Calculated properties

According to SevenNet-l3i5 (machine-learned potential), Sc2Y3AlN6 (space group P2/m) has a G_Hill of 100.5 GPa, an E_VRH of 251.7 GPa, a Poisson's ratio (Hill) of 0.252, a longitudinal wave velocity of the polycrystalline aggregate of 7.729 km s⁻¹, a polycrystalline shear wave velocity of 4.449 km s⁻¹ and a Debye temperature (elastic) of 629.7 K.
At the rigid-ion Morse (force field) level, argutite (GeO2) shows a G_Hill of 164.2 GPa, an E_VRH of 412.4 GPa, a C11 of 435.1 GPa, a C12 of 184.0 GPa, a C13 of 184.4 GPa and a C33 of 576.7 GPa. In the lab, GeO2 (P42/mnm) shows a shear modulus of 150 GPa (tetragonal, isotropic average), a Young's modulus of 378 GPa (tetragonal), a C11 of 337.2 GPa (rutile structure, 298 K), a C12 of 188.2 GPa (single crystal, ultrasonics), a C13 of 187.4 GPa (rutile structure, 298 K) and a C33 of 599.4 GPa (single crystal, ultrasonics).
According to PET-OMat-S (machine-learned potential), CoPt3GeSi3 (space group Pm) has a G_Hill of 67.24 GPa, an E_VRH of 177.9 GPa, a Poisson's ratio (Hill) of 0.323, a longitudinal wave velocity of the polycrystalline aggregate of 4.782 km s⁻¹, a polycrystalline shear wave velocity of 2.446 km s⁻¹ and a Debye temperature (elastic) of 332.3 K.
At the PET-OMat-S (machine-learned potential) level, TaFe2B4 (space group Immm) shows a G_Hill of 180.0 GPa, an E_VRH of 439.4 GPa, a Poisson's ratio (Hill) of 0.220, a longitudinal wave velocity of the polycrystalline aggregate of 7.353 km s⁻¹, a polycrystalline shear wave velocity of 4.404 km s⁻¹ and a Debye temperature (elastic) of 708.5 K.
According to MACE-MPA-0 (machine-learned potential), ZrHf3O8 (space group P2/m) has a G_Hill of 98.16 GPa, an E_VRH of 254.0 GPa, a Poisson's ratio (Hill) of 0.294, a longitudinal wave velocity of the polycrystalline aggregate of 6.440 km s⁻¹, a polycrystalline shear wave velocity of 3.480 km s⁻¹ and a Debye temperature (elastic) of 493.3 K.
According to PET-MAD-S 1.6 (machine-learned potential), HgSnN2 (space group R3m) has a G_Hill of 30.53 GPa, an E_VRH of 83.40 GPa, a C11 of 146.1 GPa, a C12 of 76.00 GPa, a C13 of 77.41 GPa and a C33 of 184.3 GPa.
According to PBEsol, Na2TaNbO6 (space group P4/mmm) has a G_Hill of 112.5 GPa, an E_VRH of 284.4 GPa, a C11 of 455.8 GPa, a C12 of 73.50 GPa and a C13 of 73.47 GPa.
At the PET-OMat-S (machine-learned potential) level, Si6Ge5Sn (space group P3m1) shows a G_Hill of 45.46 GPa, an E_VRH of 111.5 GPa, a C11 of 133.5 GPa, a C12 of 36.10 GPa, a C13 of 31.38 GPa and a C33 of 145.6 GPa.
According to PET-OMat-S (machine-learned potential), NiAg (space group R-3m) has a G_Hill of 50.32 GPa, an E_VRH of 134.1 GPa, a C11 of 220.7 GPa, a C12 of 99.54 GPa, a C13 of 83.98 GPa and a C33 of 226.7 GPa.
At the EAM (force field) level, isoferroplatinum (FePt3) (remark: not the ground state) shows a G_Hill of 78.42 GPa, an E_VRH of 214.8 GPa, a C11 of 346.4 GPa, a C12 of 239.4 GPa and a C44 of 101.3 GPa.
At the PBEsol level, ZnSiO3 (space group R32) shows a G_Hill of 87.36 GPa, an E_VRH of 232.8 GPa, a C11 of 367.1 GPa, a C12 of 219.3 GPa and a C13 of 119.2 GPa.
According to PET-OMat-S (machine-learned potential), MnNi3F8 (space group P2/m) has a G_Hill of 39.90 GPa and an E_VRH of 105.7 GPa.